Fe2Ni10AsP (I4/mmm) / HSE06 / calculated band gap: 0.00 eV
W3Se4STe (No. 8) / r2SCAN+D3(BJ) / calculated band gap: 1.06 eV
BiPdMg2 (No. 123), (110) surface, t_film = 9.3 Å / HSE06 / calculated band gap: 0.00 eV
Sc8C2O (C2/m) / HSE06 / calculated band gap: 0.00 eV
ZnRuLa (No. 189) / HSE06 / calculated band gap: 0.00 eV
Ti2WSiC4 (No. 156) / HSE06 / calculated band gap: 0.00 eV
Nb4Ti (No. 12), (100) surface, t_film = 20.2 Å / HSE06 / calculated band gap: 0.00 eV
PbSn3Zn2Rh8Fe2 (No. 139) / HSE06 / calculated band gap: 0.00 eV
ScSCl (No. 59), free-standing 2D crystal, 3L / GW (G0W0 from r2SCAN) / calculated band gap: 4.03 eV
In4AlP5 (I-4m2), (100) surface, 8.2 Å film / HSEsol / calculated band gap: 1.89 eV [experiment: Al0.2In0.8P (P63mc): band gap 1.8 eV (nanostructure, 300 K, broad cathodoluminescence peak assigned to the shell)]
Ge2ZrF8 (No. 12) / r2SCAN+rVV10 / calculated band gap: 4.69 eV
AgPd2Y4 (No. 166) / HSE06 / calculated band gap: 0.00 eV
ZrBaN2 (No. 129) / PBEsol / calculated band gap: 0.93 eV [experiment: band gap 1.97 eV (polycrystal, optical absorption edge)]
HgCd3Te4 (No. 156) / HISS / calculated band gap: 1.25 eV [experiment: Cd0.75Hg0.25Te (alloy, F-43m): optical gap 1.03 eV (film, electrodeposited, annealed at 300 C, optical absorption)]
Ru7Ta6 (No. 166), (10-11) surface, t_film = 13.1 Å / PBEsol / calculated band gap: 0.00 eV
Sn2ZrS2Se4 (No. 8), free-standing 2D crystal, thickness 1 layer / HSE12s / calculated band gap: 1.16 eV
dimolybdenum carbide (No. 166), (11-20) surface, t_film = 10.4 Å / HSE06 / calculated band gap: 0.00 eV [experiment: bulk Mo2C (phase not stated): band gap 0 eV (a metal, no gap)]
Ga3InAsPSb2 (No. 24) / B1WC / calculated band gap: 0.59 eV
GaAu2La2 (No. 127), (100) surface, t_film = 3.9 Å / HSE06 / calculated band gap: 0.00 eV
Ca2MnI6 (P-31m), sheet, 2 layers / rVV10 / calculated band gap: 1.79 eV
Al5Ni4Ru (No. 123) / OFR2 / calculated band gap: 0.00 eV
Al2IrHf (No. 63) / r2SCAN+SOC / calculated band gap: 0.00 eV
Al8Ag (No. 139), (101) surface, t_film = 10.9 Å / TM / calculated band gap: 0.00 eV
HfMg2O4 (No. 12), (100) surface, t_film = 21.1 Å / HSE06 / calculated band gap: 5.56 eV